{"formula": "WSn2HfSe8", "sg": "No. 156", "xc": "DFT-r2SCAN", "remark": "doubtful: it includes the strain energy of another functional's geometry", "ΔHf [eV per atom]": -0.63}
{"formula": "CaYPd4Si2P2", "sg": "P4mm", "case": "+3% uniaxial strain along [110]", "xc": "DFT (LDA)", "DOS within ~0.2 eV of EF [states/eV per atom]": 0.404, "ΔE vs. the undeformed cell [meV per atom]": 4.330, "longitudinal stress in uniaxial tension (+) or compression (−) [GPa]": 2.619}
{"formula": "ZrGe2", "sg": "No. 129", "xc": "DFT (LDA)", "DOS within ~0.2 eV of EF [states/eV per atom]": 0.852}
{"formula": "InNiY", "sg": "No. 189", "case": "(10-10) biaxial strain, ε = +3%", "xc": "WC", "DOS within ~0.2 eV of EF [states/eV per atom]": 0.816}
{"formula": "Rh8IrRuV2", "sg": "No. 12", "case": "[100], [010] shear strain component = +2.4%", "xc": "optB88-vdW", "computed band gap [eV]": 0.00}
{"formula": "Zr2N2Te", "sg": "No. 164", "xc": "r2SCAN-L", "computed band gap [eV]": 0.00}
{"formula": "C18Br6", "sg": "No. 43", "case": "under 3 GPa pressure", "xc": "vdW-DF2", "average volume per atom [A^3/atom]": 17.6, "measured": "C18Br6 (Fdd2) at ambient pressure: volume 19.28 Å³/atom (150 K, diffraction)"}
{"formula": "BaYPt4", "sg": "F-43m", "xc": "RPA@r2SCAN", "ΔHf [eV per atom]": -0.86}
{"formula": "Nb3Zr2W3", "sg": "Immm", "xc": "BEEF-vdW", "DOS within ~0.2 eV of EF [states/eV per atom]": 1.075}
{"formula": "SrCa2Pd9", "sg": "R-3m", "xc": "PBEsol+DMFT", "computed band gap [eV]": 0.00}
{"formula": "γ-TeO2", "case": "uniaxially strained by +2% along [001]", "xc": "rVV10", "mh* (harmonic average over directions) [m₀]": 3.384, "ΔE vs. the undeformed cell [meV per atom]": 0.822, "longitudinal stress in uniaxial tension (+) or compression (−) [GPa]": 0.781}
{"formula": "SrIr3In2", "sg": "P6/mmm", "xc": "DFT-r2SCAN", "mass density [g/cm3]": 12.22, "average nearest-neighbor distance [Å]": 2.802, "lattice parameter along the a axis [Å]": 5.735, "unit-cell parameter c [Å]": 4.266, "average nearest-neighbor distance at the 6-coordinate In site [Å]": 2.700}